DFT results

* BaSiOSe2 (No. 19): GGA-PBE formation energy -1.83 eV/atom
* TcRuBiO6 (No. 146): r²SCAN formation energy -1.23 eV/atom
* CmNiAl2 (No. 63): r²SCAN formation energy -0.58 eV/atom
* GaIn3Br4 (No. 51): r2SCAN+rVV10 formation energy -0.70 eV/atom
* antiperovskite RhFe3N: r2SCAN+rVV10 formation energy -0.16 eV/atom
* Ir3Sc3Si2B (No. 189): r²SCAN formation energy -1.03 eV/atom
* Sn2Cu2Sr (No. 129): r²SCAN formation energy -0.35 eV/atom
* CaBeH4 (Cmcm): PBE0 formation energy -0.42 eV/atom
* GaY (No. 62): r²SCAN formation energy -0.76 eV/atom; vs measured: GaY (Cmcm): formation enthalpy -140 kJ/mol (powder, high-temperature direct synthesis calorimetry)
* KO3 (No. 44): HSE formation energy -0.56 eV/atom; vs measured: KO3 (I4/mcm): formation enthalpy -62.2 kcal/mol (298 K)
* Al2Sb4O13 (C2/m): r²SCAN formation energy -1.84 eV/atom
* Na3BS3 (No. 2): GGA-PBE formation energy -0.95 eV/atom
* FeNiOF3 (No. 113): r2SCAN+U formation energy -2.17 eV/atom
* La6LuY2Ir (Cmcm): r²SCAN formation energy -0.19 eV/atom
* Sb2TeSe2 (No. 166): r2SCAN+D4 formation energy -0.23 eV/atom
* MnCoBaOSe2 (No. 11): r²SCAN formation energy -1.55 eV/atom